First-principles data

optB88-vdW predicts that Zr2SnPtS8 (space group #156) has a calculated direct band gap of 1.223 eV. evGW0@PBEsol predicts that Ga7NAs6 (space group R3) (on the lattice of Al7NAs6) has a calculated direct band gap of 1.114 eV. HSE gives TeSeO6 (space group #148) (under uniaxial strain of +2.4% in the [0001] direction, other dimensions fixed) a calculated direct band gap of 2.347 eV. WC gives MgNaAgSnS4 (space group #82) (under uniaxial strain of +2.4% in the [001] direction, other dimensions fixed) a calculated direct band gap of 1.359 eV. HSE predicts that RbCdSbBr3Cl3 (space group #1) (under uniaxial strain of +1.6% in the [100] direction, other dimensions fixed) has a calculated direct band gap of 3.982 eV. rMGGAC predicts that In5GaSe3S3 (space group #156) (under biaxial strain of +2.25% in the (0001) plane) has a calculated direct band gap of 1.296 eV. HSE06@PBE predicts that NaTaN2 (space group #166) (under 10 GPa) has a calculated direct band gap of 3.213 eV. rMGGAC predicts that AlBN2 (space group #6) (uniaxially strained by +1% along [100]) has a calculated direct band gap of 3.772 eV. rMGGAC predicts that Si6GeC5 (space group #157) (sheared by +4.5% between the [1-100] and [0001] axes) (remark: doubtful: the run may have ended in a false, metastable or unconverged electronic or spin state) has a calculated direct band gap of 2.002 eV. GGA-PBEsol gives Sr3OSe2 (space group #164) (constrained to the Sr3OS2 lattice) a calculated direct band gap of 2.276 eV. HSE gives SrLuAuSTe2 (space group #63) a calculated direct band gap of 1.588 eV. PBEsol0 predicts that Zn2BN2Cl (space group C2/c) has a calculated direct band gap of 5.399 eV, a modulus of rigidity (Hill average) of 35.02 GPa, a Hill-averaged Young's modulus of 93.74 GPa, a ν (Hill average) of 0.338, a longitudinal sound speed in the polycrystalline material of 5.879 km s⁻¹ and a S-wave velocity of the polycrystalline material of 2.907 km s⁻¹. AK13 gives CsRbK4Te2H2 (space group I4/mmm) a calculated direct band gap of 4.910 eV. LAK gives Ba2HfZrO6 (space group #225) (under 10 GPa) a calculated direct band gap of 4.276 eV. vdW-DF3-opt2 predicts that Cs2H2FBr3 (space group #42) has a calculated direct band gap of 3.849 eV. HSE gives MgHgS2 (space group #12) (constrained to the MgHgSe2 lattice) a calculated direct band gap of 2.763 eV. HSE gives Cs2LiScCl6 (space group #225) (under 1 GPa) a calculated direct band gap of 5.427 eV. HISS gives SrSn4Se5 (space group #71) (uniaxially strained by -3% along [010]) a calculated direct band gap of 0.461 eV, a total energy per atom referenced to zero strain of 11.55 meV per atom and a stress along the uniaxial loading direction (positive for tension) of -4.672 GPa. r²SCAN gives CdHg2TeSSe (space group #4) a calculated direct band gap of 0.146 eV. SCAN gives InGaPSb (space group P3m1) (+2.25% shear strain between [0001] and [1-100]) (remark: doubtful: the gap is so narrow that the bands may be crossed or inverted) a calculated direct band gap of 0.129 eV. HSE predicts that AlB3N4 (space group Cm) (-0.8% uniaxial strain along [100]) has a calculated direct band gap of 4.444 eV. DD-RSH-CAM gives InAlP2 (space group #115) (under biaxial strain of +0.5% in the (110) plane) a calculated direct band gap of 2.348 eV. Measurements on Al0.5In0.5P (alloy, F-43m) find a smallest direct gap of 2.69 eV (film, 5 K). M05 gives CdAlPSe (space group #160) a calculated direct band gap of 3.334 eV. HSE gives NaZn2GaO4 (space group #121) a calculated direct band gap of 3.346 eV. HSE predicts that Rb2CaI3Cl (space group #71) has a calculated direct band gap of 4.883 eV. r²SCAN gives LiAuH2 (space group #166) (uniaxially strained by -2% along [11-20]) a calculated direct band gap of 0.875 eV. HSE predicts that Sr3Lu2O5Te (space group #123) has a calculated direct band gap of 3.253 eV and a 50th-percentile optical transition energy of 7.698 eV. GGA-PBEsol gives AuRhO2 (space group P63/mmc) a calculated direct band gap of 0.954 eV. HSE gives CdS (space group P42/mnm) a calculated direct band gap of 2.322 eV. When CdS (greenockite, P63mc) is measured, the band gap is 2.4 eV. HISS predicts that Sr2TiPbO6 (space group #225) has a calculated direct band gap of 4.274 eV. HSE predicts that full-Heusler TaFe2Al (space group Fm-3m) (at 4 GPa) has a calculated direct band gap of 1.823 eV. HSE predicts that In2AlGaSe4 (space group #1) (under biaxial strain of +1.6% in the (001) plane) has a calculated direct band gap of 1.321 eV.